Simulation summary

formula & symmetry & system & functional & result & experiment \\
\hline
trigonal Cu$_2$BiGaO$_4$ & No. 164 & - & MACE-MPA-0 (machine-learned potential) & lowest zone-centre optic mode frequency (negative when imaginary) 31.56 cm^-1 & - \\
rhombohedral BFO & - & +1.2% biaxial strain in the (0001) plane & WC & magnetic moment per atom 0.0 μB per atom & BiFeO3 (perovskite): saturation moment per atom = 0.01 μB (in a saturating field, 5 K, weak ferromagnetism of canted antiferromagnet, epitaxial film, SQUID magnetometry) \\
cubic perovskite lead metastannate & - & at 4 GPa & HSE06@PBE & calculated band-gap energy 3.4 eV & PbSnO3 (Fd-3m) at ambient pressure: band gap = 2.8 eV (powder, UV-vis diffuse reflectance) \\
InB5N6 & Amm2 & - & PBE+D3(BJ) & density 3.366 g cm⁻³; average nearest-neighbour interatomic distance 1.497 Å; a-axis length 6.590 Å; unit-cell parameter b 2.626 Å; lattice parameter c 14.42 Å; average In-site bond length (3 nearest neighbors) 1.895 Å & - \\